Simulation summary

With PBEsol, we obtain for C15 Au2Pb (biaxially strained by +0.8% in the (001) plane) a computed band gap of 0.00 eV. Experiment gives unstrained Au2Pb (Fd-3m) a band gap of 0 eV (a metal, no gap).
Calculations on HgCdSeTe (Pmm2) with HSE06 yield a computed band gap of 0.54 eV.
With PBE0, we obtain for Ga2InAlP4 (P3m1) a computed band gap of 2.39 eV.
With PBEsol, we obtain for tetragonal ScNbO4 (scandium niobate) (P-4m2, tetragonal) a computed band gap of 1.79 eV. Experimentally, ScNbO4 (monoclinic wolframite-type, P2/c) has a band gap of 4.8 eV (powder, UV-vis diffuse reflectance).
Calculations on rutile HfO2 (P42/mnm) (-3% biaxial strain in the (001) plane) with GW (G0W0 from PBE) yield a computed band gap of 5.46 eV. In experiments on unstrained HfO2 (phase not stated), the band gap is 5.5 eV.
With PBEsol, we obtain for CdTe (cadmium telluride) a computed band gap of 0.67 eV. Experiment gives it a band gap of 1.44 eV (β, 300 K).
With r2SCAN+D3(BJ), we obtain for trigonal TiSn2S3Se3 (P3m1, trigonal) (-2.4% biaxial (0001) strain at constant perpendicular cell length) a computed band gap of 0.00 eV.
With GW (G0W0 from PBE), we obtain for rock-salt NaBr (Fm-3m) (+0.75% biaxial strain in the (111) plane) a computed band gap of 6.43 eV. In the lab, unstrained NaBr (Fm-3m) shows a band gap of 7.1 eV.
With HSE06, we obtain for trigonal Al3NPAs (P3m1, trigonal) (biaxially strained by -0.8% in the (0001) plane) a computed band gap of 0.00 eV.
Calculations on monoclinic InGa5PAs5 (Cm, monoclinic) (+3% biaxial (010) strain at constant perpendicular cell length) with PBE yield a computed band gap of 0.00 eV.
Calculations on a two-dimensional (2D) nanosheet of ZrSe2 (zirconium diselenide) with r2SCAN yield a computed band gap of 0.90 eV.
Calculations on trigonal Si2CGe (P3m1, trigonal) (-3.6% uniaxial deformation along [0001], cell otherwise fixed) with LDA yield a computed band gap of 0.00 eV.
With LDA, we obtain for trigonal WMoS3Se (P3m1, trigonal) a computed band gap of 0.63 eV.
Calculations on orthorhombic In2AlAs2Sb (Imm2, orthorhombic) with PBE+D3 yield a computed band gap of 0.00 eV.
With LDA, we obtain for orthorhombic VS2 (vanadium disulfide) (Pnnm, orthorhombic) a computed band gap of 0.00 eV.
With r2SCAN, we obtain for monoclinic RbYAl8 (C2/m, monoclinic) (biaxially strained by +1.5% in the (010) plane) a computed band gap of 0.00 eV.
With GW (G0W0 from PBEsol), we obtain for trigonal ScAlN2 (P3m1, trigonal) a computed band gap of 4.32 eV.
With PBE+D3(BJ), we obtain for trigonal HfSSe (P-3m1, trigonal) a computed band gap of 0.15 eV.
With HSE06@PBE, we obtain for K2BiCPO7 (P21/m) a computed band gap of 5.32 eV.
Calculations on Sc2GaAlO6 (Cm) (+1.5% uniaxial strain along [100]) with optB88-vdW yield a computed band gap of 2.85 eV.
With PBEsol, we obtain for tetragonal In2PAs (I-42d, tetragonal) (+1.5% uniaxial deformation along [001], cell otherwise fixed) a computed band gap of 0.00 eV.
With PBE, we obtain for TaVO5 (Pm) (at 3 GPa) a computed band gap of 0.85 eV.
With PBEsol, we obtain for rhombohedral BTO a computed band gap of 2.28 eV. When BaTiO3 (P4mm) is measured, the band gap is 3.3 eV (n-type).
With PW91, we obtain for chalcopyrite zinc tin phosphide (I-42d, tetragonal) a computed band gap of 0.84 eV. As measured, ZnSnP2 (I-42d) has a band gap of 1.45 eV (298 K).
With r2SCAN+rVV10, we obtain for a two-dimensional (2D) nanosheet of CdWMoO6 a computed band gap of 0.00 eV.
Calculations on a two-dimensional (2D) nanosheet of MnBi2Te4 with HSE06 yield a computed band gap of 1.36 eV.
Calculations on macedonite (PTO) with PBEsol yield a computed band gap of 1.65 eV.
Calculations on Hg2TeS (P4/mmm) (on the lattice of In2TeS) with PBE yield a computed band gap of 0.00 eV.
With LDA, we obtain for baddeleyite-type NbNO (P21/c) a computed band gap of 1.54 eV. In experiments on NbNO (P21/c), the band gap is 2.1 eV (film).
Calculations on tetragonal Ni4MnCu3 (I4/mmm, tetragonal) (biaxially strained by +1.5% in the (001) plane) with PBEsol yield a computed band gap of 0.00 eV.
Calculations on tetragonal HfZr4O10 (I4/m, tetragonal) (biaxially strained by +1.5% in the (100) plane) with r2SCAN yield a computed band gap of 3.70 eV.
With PBEsol, we obtain for trigonal GaAl2P3 (P3m1, trigonal) (biaxially strained by -1% in the (11-20) plane) a computed band gap of 1.30 eV.